First-principles data

Q: What does MACE-MPA-0 (machine-learned potential) give for Fe3Ge (Pm-3m)?
A: The average volume per atom is 12.2 A^3/atom.
Measurements on Fe3Ge (P63/mmc) find a volume of 12.21 Å³/atom (diffraction).

Q: What does r²SCAN+D3(BJ) give for TaReS2Te2 (P-6m2)?
A: The average volume per atom is 21.1 A^3/atom.